DFT-PBEsol run on Ti2CN (space group R-3m), Mo_Ti center, with 25% molybdenum finished: density of states N(E) averaged over approximately EF ± 0.4 eV = 0.357 states/eV per atom
DFT-PBEsol run on FeB-type TiSi (space group Pnma), (001) surface, 9.9 Å film finished: E_vac − EF = 4.13 eV
DFT-PBE run on Pb2SSe (space group P4/mmm), (110) surface, 12.0 Å film finished: ionization potential (IP) = 4.35 eV
DFT-PBEsol run on potassium palladium bromide K2PdBr4 (space group P4/mmm) finished: volume per atom = 33.1 Å³ per atom; vs experiment: volume = 33.79 Å³/atom (diffraction)
DFT-PBE run on Na2LiF3 (space group P-3m1) finished: lattice parameter along the a axis = 3.170 angstrom, c = 7.842 angstrom
DFT-PBE run on Al2PAs (space group R3m), (11-20) surface, 11.8 Å slab (remark: doubtful: it includes the strain energy of another functional's geometry) finished: E_surf = 0.81 J m⁻²
DFT-PBE run on cobalt platinum palladium silicide Co2PtPdSi2 (space group P-4m2), In_Pd center, on 1 of 4 sublattice sites finished: energy of substitution = 1.53 eV
DFT-PBE run on Fe3Pt3SbAs2 (space group P-62m) finished: total magnetic moment per atom = 0.90 μB per atom